Computed values

Calculations on orthorhombic In$_{2}$Al$_{2}$N$_{3}$As (space group No. 35) (1.5 GPa) with PET-OMat-S (machine-learned potential) (remark: without LO-TO splitting) yield a highest-frequency Γ mode without LO–TO splitting of 604 cm⁻¹.
Calculations on SiGe (space group P63mc) with DFT (PBEsol) (remark: without LO-TO splitting) yield a highest-frequency Γ mode without LO–TO splitting of 406 cm⁻¹. When Si0.5Ge0.5 (diamond-type random alloy, Fd-3m) is measured, the highest zone-centre phonon is 490 cm⁻¹ (film, 300 K, Raman scattering).
Calculations on IrCd2 (space group Fm-3m) with DFT-LDA (remark: without LO-TO splitting) yield a highest-frequency Γ mode without LO–TO splitting of 158 cm⁻¹.
With HSE06 hybrid DFT, we obtain for tetragonal ordered Ta$_{0.5}$Nb$_{2.5}$In (space group No. 139) (remark: without LO-TO splitting) a highest-frequency Γ mode without LO–TO splitting of 240 cm⁻¹.
With PET-OMAD-S (machine-learned potential), we obtain for cubic hafnium monosilicide (HfSi) (space group No. 225) (remark: without LO-TO splitting) a highest-frequency Γ mode without LO–TO splitting of 346 cm⁻¹.
Calculations on gamma-H$_{4}$NBr (space group No. 129) (+1.5% strain applied along the [100] axis) with PBEsol+D3 (remark: without LO-TO splitting) yield a highest-frequency Γ mode without LO–TO splitting of 3088 cm⁻¹. In the lab, unstrained H4NBr (phase II, disordered cubic (CsCl type), P-43m) shows a highest zone-centre phonon of 3135 cm⁻¹ (single crystal, 300 K, F2 N-H stretch (nu3), highest Raman-active fundamental, Raman scattering).
With HSE06+D3, we obtain for trigonal Hf$_{2}$ZrS$_{3}$Se$_{3}$ (space group No. 156) (1 GPa) (remark: without LO-TO splitting) a highest-frequency Γ mode without LO–TO splitting of 341 cm⁻¹.
With DFT (PBEsol), we obtain for tetragonal CdZn$_{2}$STe$_{2}$ (space group No. 119) (-1.5% strain applied along the [001] axis) (remark: without LO-TO splitting) a highest-frequency Γ mode without LO–TO splitting of 253 cm⁻¹.